{"compound": "LaSbO4 (lanthanum orthoantimonate)", "space_group": "P2_1/c, monoclinic", "method": "r2SCAN", "magnetic moment [μB/atom]": 0.00}
{"compound": "YP5 (yttrium pentaphosphide)", "space_group": "P2_1/m, monoclinic", "method": "DD-r2SCANH with spin-orbit coupling", "excess of the least direct gap over the band gap by DD-r2SCANH [eV]": 0.66}
{"compound": "CdTe3Zn2", "space_group": "Cc, monoclinic", "method": "r2SCAN+rVV10, without spin-orbit coupling, over all directions", "electron effective mass [m_e]": 0.11}
{"compound": "olivine-type LiO4ScSi", "method": "r2SCAN+rVV10", "volume [Å³/atom]": 10.6, "measured": "volume 10.70 Å³/atom (diffraction)"}
{"compound": "CdGdPd(10-10) surface", "space_group": "P-62m, hexagonal", "method": "r2SCAN", "surface energy [J/m2]": 1.15}
{"compound": "α-silver(II) sulfate", "space_group": "C2/c, monoclinic", "method": "r2SCAN+rVV10", "magnetic moment [μB/atom]": 0.00}
{"compound": "GaGe2Lu", "space_group": "P4/mmm, tetragonal", "method": "r2SCAN", "formation energy [eV/atom]": -0.36}
{"compound": "CuAl2O4", "space_group": "Fd-3m", "method": "r2SCAN", "remark": "the magnetic order is undecided", "largest atomic moment [μB]": 0.68, "magnetisation [T]": 0.00}
{"compound": "As31Be16BiSi16", "space_group": "C2, monoclinic", "method": "r2SCAN, without spin-orbit coupling, over all directions", "electron effective mass [m_e]": 0.45}
{"compound": "MnNi4Al3", "space_group": "R-3m", "system": "(01-18) surface", "method": "r2SCAN", "surface energy [J/m2]": 1.81}
{"compound": "CaBi2O4", "space_group": "C2/m", "method": "HSE06", "calculated least direct gap [eV]": 3.18, "calculated band gap with spin-orbit coupling [eV]": 2.81}
{"compound": "Al3Fe8", "space_group": "R-3m, rhombohedral", "method": "r2SCAN+rVV10", "density [g/cm³]": 6.61, "energy above competing phases [meV/atom]": 59, "cohesive energy [eV/atom]": 4.74, "states at Fermi level [per eV per atom]": 1.04}
{"compound": "Co8F4O16P3Sc", "space_group": "P1, triclinic", "method": "r2SCAN+U", "formation energy [eV/atom]": -2.05}
{"compound": "Fe6InN2Zn", "space_group": "C2/m, monoclinic", "method": "r2SCAN+rVV10", "largest atomic moment [μB]": 2.39, "magnetisation [T]": 0.00, "size of the spin polarisation at Fermi level [%]": 0.00, "lead of parallel spins over the best other order [meV per magnetic atom]": -8}
{"compound": "AgMg2AlS4", "space_group": "I-42m", "method": "r2SCAN", "electronic permittivity by r2SCAN": 4.44}
{"compound": "CuHg2AlTe4", "space_group": "I-4", "method": "r2SCAN+rVV10", "calculated band gap [eV]": 0.48}
{"compound": "Li3SbS4", "space_group": "Pmn21", "system": "(010) surface", "method": "r2SCAN", "surface energy [J/m2]": 0.25}
{"compound": "Al5CoMn(101) surface", "space_group": "P4/mmm, tetragonal", "method": "r2SCAN", "work function [eV]": 4.15}
{"compound": "Lu12NbO48Y11(1-11) surface", "space_group": "P1, triclinic", "method": "r2SCAN", "surface energy [J/m2]": 1.09}
{"compound": "Se4Ta3", "space_group": "R-3, rhombohedral", "method": "r2SCAN+rVV10", "formation energy [eV/atom]": -0.73}
{"compound": "Mg2SnSiN4", "space_group": "I-42m", "method": "r2SCAN", "volume [Å³/atom]": 12.1}
{"compound": "Dy2MgO6Ti", "space_group": "P2_1/c, monoclinic", "method": "r2SCAN0", "remark": "4f moments left out", "magnetic moment [μB/atom]": 0.00}
{"compound": "YVO4", "space_group": "I41/amd", "system": "(100) surface", "method": "band alignment (HSE06, as a correction to r2SCAN)", "barrier for electrons from InP by HSE06 [eV]": 0.03, "barrier for holes from InP by HSE06 [eV]": 3.10, "limiting barrier from InP by HSE06 at the most stable face [eV]": 0.03}
{"compound": "Na4S8Sn3", "space_group": "C2/c, monoclinic", "method": "r2SCAN+rVV10", "bulk modulus [GPa]": 33}
{"compound": "CoPt5", "space_group": "Cmmm, orthorhombic", "method": "r2SCAN", "bulk modulus [GPa]": 250}
{"compound": "CSiTa3(130) surface", "space_group": "Cmcm, orthorhombic", "system": "slab: large", "method": "RPBE", "adsorption energy of OH by RPBE [eV]": -0.82}
{"compound": "Nb2Ti", "space_group": "C2/m, monoclinic", "method": "r2SCAN", "density [g/cm³]": 7.31, "energy above competing phases [meV/atom]": 53, "cohesive energy [eV/atom]": 5.80, "states at Fermi level [per eV per atom]": 1.24}
{"compound": "ZnP4", "space_group": "P41212", "method": "r2SCAN+rVV10", "volume [Å³/atom]": 18.1}
{"compound": "CuLi6Pt2(10-10) surface", "space_group": "P6/mmm, hexagonal", "system": "slab: large", "method": "the study of adsorption in BEEF-vdW (on RPBE's structures)", "spread of the adsorption energy of CO over BEEF-vdW's ensemble [eV]": 0.28}
{"compound": "SmGaTe2", "space_group": "P21/m", "method": "HSE06", "remark": "4f levels left out", "calculated least direct gap [eV]": 1.37, "calculated band gap with spin-orbit coupling [eV]": 1.21}
{"compound": "CaRh2Ta", "space_group": "P4/mmm, tetragonal", "method": "r2SCAN", "shear modulus [GPa]": 51, "Young's modulus [GPa]": 134}
{"compound": "MnTh6Tl2", "space_group": "P-62m, hexagonal", "system": "j: 1.05, double counting: fixed, kelvin: 600", "method": "r2SCAN+DMFT at 600 K with J = 1.05 eV and a fixed double counting", "magnetic ions' share of the states at the poorer edge of the gap by DMFT, taken as 0 if there is no gap or a wide band sets it [%]": 0.00}